Formula  Space group  System  Theory  Result  expt.
Al$_{2}$GaLa$_{2}$Sn  P-6m2, no. 187  P-6m2 order with 25% unlike pairs  r2SCAN meta-GGA  unit cell dimension a 4.462 Å; cell length c 8.954 Å; ρ$_{calc}$ 5.595 g/cc; avg. NN distance r$_{NN}$ 2.840 Å  -
dehydroxylated pyrophyllite (Al2Si4O11)  P-1  -  HSE06+D3  unit cell dimension a 5.187 Å; length of lattice vector b 5.188 Å; cell length c 9.562 Å; ρ$_{calc}$ 2.561 g/cc; avg. NN distance r$_{NN}$ 1.626 Å  a = 5.191 Å (powder X-ray diffraction, on the paper's own axes)
B7N5P2  I-4m2  -  r2SCAN meta-GGA  unit cell dimension a 2.749 Å; cell length c 27.37 Å; ρ$_{calc}$ 3.333 g/cc; avg. NN distance r$_{NN}$ 1.659 Å  -
C$_{12}$H$_{12}$N$_{2}$Te$_{2}$  P-1, no. 2  -  HSE06+D3  unit cell dimension a 6.778 Å; length of lattice vector b 7.741 Å; cell length c 7.721 Å; ρ$_{calc}$ 2.219 g/cc; avg. NN distance r$_{NN}$ 1.216 Å  -
AlO$_{6}$ScY$_{2}$  R-3, no. 148  +1.6% uniaxial strain along [0001]  DFT (PBEsol)  unit cell dimension a 5.456 Å; cell length c 13.25 Å; ρ$_{calc}$ 5.043 g/cc; avg. NN distance r$_{NN}$ 1.990 Å; shortest Sc–neighbor distance in the first coordination shell 2.080 Å; first-shell Sc bond distance (max.) 2.080 Å  -
BaPt$_{4}$Y  F-43m, no. 216  -  r2SCAN meta-GGA  unit cell dimension a 7.817 Å; ρ$_{calc}$ 14.00 g/cc; avg. NN distance r$_{NN}$ 2.916 Å  -
Mo$_{5}$Ti$_{3}$  P4/mmm, no. 123  +2.4% biaxial strain in the (110) plane  r2SCAN meta-GGA  unit cell dimension a 3.139 Å; cell length c 13.01 Å; ρ$_{calc}$ 8.088 g/cc; avg. NN distance r$_{NN}$ 2.662 Å; shortest Ti–neighbor distance in the first coordination shell 2.693 Å; first-shell Ti bond distance (max.) 3.210 Å  -
CN$_{2}$Zn  R-3m, no. 166  -1% uniaxial strain along [1-100]  r2SCAN+rVV10  unit cell dimension a 3.201 Å; cell length c 14.04 Å; ρ$_{calc}$ 4.186 g/cc; avg. NN distance r$_{NN}$ 1.459 Å; shortest N–neighbor distance in the first coordination shell 1.228 Å; first-shell N bond distance (max.) 1.228 Å  -
Hg$_{2}$SSn$_{2}$Te$_{3}$  Pmmm, no. 47  -  r2SCAN meta-GGA  unit cell dimension a 4.241 Å; length of lattice vector b 6.240 Å; cell length c 8.536 Å; ρ$_{calc}$ 7.744 g/cc; avg. NN distance r$_{NN}$ 2.954 Å  -
Cd5BeS3Te3  Cm  -1.2% biaxial strain in the (001) plane  r2SCAN meta-GGA  unit cell dimension a 15.89 Å; length of lattice vector b 4.250 Å; cell length c 10.09 Å; ρ$_{calc}$ 5.297 g/cc; avg. NN distance r$_{NN}$ 2.488 Å; shortest S–neighbor distance in the first coordination shell 2.106 Å  -
alpha-As$_{2}$Te$_{3}$  C2/m, no. 12  +2% uniaxial strain along [001]  r2SCAN+D3(BJ)  unit cell dimension a 14.52 Å; length of lattice vector b 3.999 Å; cell length c 10.15 Å; ρ$_{calc}$ 6.023 g/cc; avg. NN distance r$_{NN}$ 2.701 Å; shortest As–neighbor distance in the first coordination shell 2.640 Å  As2Te3 (C2/m): a = 14.4 Å (300 K, on the paper's own axes); unstrained As2Te3 (monoclinic, C2/m): density = 6.25 g/cm³
Hf$_{12}$STe$_{3}$  P1, no. 1  +3.6% biaxial strain in the (001) plane  r2SCAN meta-GGA  unit cell dimension a 5.669 Å; length of lattice vector b 8.600 Å; cell length c 8.176 Å; ρ$_{calc}$ 11.94 g/cc; avg. NN distance r$_{NN}$ 2.821 Å; shortest Hf–neighbor distance in the first coordination shell 2.659 Å  -
orthorhombic CaO$_{3}$V  -  at 4 GPa  r2SCAN meta-GGA  unit cell dimension a 5.323 Å; length of lattice vector b 7.477 Å; cell length c 5.282 Å; ρ$_{calc}$ 4.393 g/cc; avg. NN distance r$_{NN}$ 1.993 Å; shortest Ca–neighbor distance in the first coordination shell 2.348 Å  CaO3V (orthorhombic GdFeO3-type perovskite, Pnma): b = 7.543 Å (four-axes X-ray diffraction, on the paper's own axes); CaO3V (perovskite type, Pnma) at ambient pressure: density = 4.291 g/cm³ (X-ray cell volume)
OSc$_{6}$Sn$_{2}$  P-3m1, no. 164  -  r2SCAN meta-GGA  unit cell dimension a 6.332 Å; cell length c 5.161 Å; ρ$_{calc}$ 4.848 g/cc; avg. NN distance r$_{NN}$ 2.434 Å  -
Cu$_{5}$Ta  P-62m, no. 189  +1% uniaxial strain along [0001]  r2SCAN meta-GGA  unit cell dimension a 4.478 Å; cell length c 4.389 Å; ρ$_{calc}$ 10.86 g/cc; avg. NN distance r$_{NN}$ 2.573 Å; shortest Ta–neighbor distance in the first coordination shell 2.586 Å; first-shell Ta bond distance (max.) 2.670 Å  -
YScN2  R-3m  -  r2SCAN meta-GGA  unit cell dimension a 3.330 Å; cell length c 16.30 Å; ρ$_{calc}$ 5.149 g/cc; avg. NN distance r$_{NN}$ 2.333 Å  -
MgSiO3 post-perovskite  Cmcm  at 4.5 GPa  HSE06 hybrid DFT  unit cell dimension a 2.665 Å; length of lattice vector b 9.010 Å; cell length c 6.603 Å; ρ$_{calc}$ 4.206 g/cc; avg. NN distance r$_{NN}$ 1.831 Å; shortest O–neighbor distance in the first coordination shell 1.776 Å  MgSiO3 (enstatite, Pbca) at ambient pressure: density = 3.2 g/cm³ (approximate value)
Al$_{2}$Ga$_{2}$N$_{5}$Sc  I-4m2, no. 119  +0.5% biaxial strain in the (001) plane  HSE06 hybrid DFT  unit cell dimension a 3.208 Å; cell length c 22.54 Å; ρ$_{calc}$ 4.417 g/cc; avg. NN distance r$_{NN}$ 1.940 Å; shortest Sc–neighbor distance in the first coordination shell 2.070 Å; first-shell Sc bond distance (max.) 2.070 Å  -
As$_{2}$Ga$_{7}$PSb$_{4}$  R3m, no. 160  -  r2SCAN meta-GGA  unit cell dimension a 4.184 Å; cell length c 71.68 Å; ρ$_{calc}$ 5.298 g/cc; avg. NN distance r$_{NN}$ 2.513 Å  -
Zr5VC6  C2/m  -1.5% biaxial strain in the (001) plane  r2SCAN meta-GGA  unit cell dimension a 5.583 Å; length of lattice vector b 9.672 Å; cell length c 5.698 Å; ρ$_{calc}$ 6.615 g/cc; avg. NN distance r$_{NN}$ 2.252 Å; shortest Zr–neighbor distance in the first coordination shell 2.293 Å  -
Co$_{4}$Ge$_{3}$Ti  I4/mmm, no. 139  -2.4% biaxial strain in the (001) plane  DFT (PBEsol)  unit cell dimension a 3.981 Å; cell length c 12.00 Å; ρ$_{calc}$ 8.758 g/cc; avg. NN distance r$_{NN}$ 2.457 Å; shortest Ti–neighbor distance in the first coordination shell 2.521 Å; first-shell Ti bond distance (max.) 2.949 Å  -
As$_{4}$La$_{8}$PSb$_{3}$  I4/mmm, no. 139  +3% uniaxial strain along [001]  r2SCAN meta-GGA  unit cell dimension a 8.906 Å; cell length c 13.03 Å; ρ$_{calc}$ 5.807 g/cc; avg. NN distance r$_{NN}$ 3.126 Å; shortest P–neighbor distance in the first coordination shell 3.056 Å; first-shell P bond distance (max.) 3.191 Å  -
NpAsTe  P4/nmm  +1% uniaxial strain along [001]  DFT (PBEsol)  unit cell dimension a 4.043 Å; cell length c 8.781 Å; ρ$_{calc}$ 10.17 g/cc; avg. NN distance r$_{NN}$ 2.965 Å; shortest As–neighbor distance in the first coordination shell 2.859 Å; first-shell As bond distance (max.) 2.982 Å  unstrained NpAsTe (ZrSiS type, P4/nmm): a = 4.23, c = 8.982 Å
PbSnO3  R-3  -  r2SCAN meta-GGA  unit cell dimension a 5.448 Å; cell length c 20.06 Å; ρ$_{calc}$ 7.225 g/cc; avg. NN distance r$_{NN}$ 2.112 Å  PbSnO3 (phase not stated): density = 8.1 g/cm³
Ag$_{2}$Co$_{2}$Cu  R3m, no. 160  -  DFT (PBEsol)  unit cell dimension a 2.650 Å; cell length c 32.73 Å; ρ$_{calc}$ 9.938 g/cc; avg. NN distance r$_{NN}$ 2.582 Å  -
Cd$_{2}$MgS$_{6}$Zn$_{3}$  P3m1, no. 156  -1% biaxial strain in the (11-20) plane  HSE06 hybrid DFT  unit cell dimension a 3.943 Å; cell length c 19.38 Å; ρ$_{calc}$ 4.023 g/cc; avg. NN distance r$_{NN}$ 2.392 Å; shortest S–neighbor distance in the first coordination shell 2.329 Å; first-shell S bond distance (max.) 2.522 Å  -
F$_{8}$Li$_{2}$LuYb  I-4, no. 82  -  DFT (PBEsol)  unit cell dimension a 5.109 Å; cell length c 10.45 Å; ρ$_{calc}$ 6.260 g/cc; avg. NN distance r$_{NN}$ 1.938 Å  -
CoNb$_{15}$  Cmmm, no. 65  -0.8% uniaxial strain along [010]  r2SCAN meta-GGA  unit cell dimension a 6.527 Å; length of lattice vector b 9.292 Å; cell length c 9.206 Å; ρ$_{calc}$ 8.640 g/cc; avg. NN distance r$_{NN}$ 2.789 Å; shortest Nb–neighbor distance in the first coordination shell 2.741 Å  -
C$_{18}$H$_{12}$F$_{4}$  P-1, no. 2  -  r2SCAN+D3(BJ)  unit cell dimension a 6.708 Å; length of lattice vector b 7.269 Å; cell length c 7.344 Å; ρ$_{calc}$ 1.505 g/cc; avg. NN distance r$_{NN}$ 1.165 Å  a = 6.752, b = 7.414, c = 7.515 Å (single crystal, 183 K, single-crystal X-ray diffraction, on the paper's own axes)
Ba2CaCu2Tl2O8  I4/mmm  -  r2SCAN meta-GGA  unit cell dimension a 3.845 Å; cell length c 30.00 Å; ρ$_{calc}$ 7.325 g/cc; avg. NN distance r$_{NN}$ 2.109 Å; shortest Cu–neighbor distance in the first coordination shell 1.923 Å; first-shell Cu bond distance (max.) 1.923 Å  a = 3.856, c = 29.186 Å, density = 7.46 g/cm³
AgCuGaInSe$_{4}$  I-4, no. 82  -  HSE06 hybrid DFT  unit cell dimension a 5.922 Å; cell length c 11.40 Å; ρ$_{calc}$ 5.580 g/cc; avg. NN distance r$_{NN}$ 2.481 Å; shortest In–neighbor distance in the first coordination shell 2.610 Å; first-shell In bond distance (max.) 2.610 Å  -
La3Ni2Sn7  Cmmm  -2.4% uniaxial strain along [010]  r2SCAN meta-GGA  unit cell dimension a 4.649 Å; length of lattice vector b 27.11 Å; cell length c 4.665 Å; ρ$_{calc}$ 7.710 g/cc; avg. NN distance r$_{NN}$ 2.790 Å; shortest La–neighbor distance in the first coordination shell 3.293 Å  -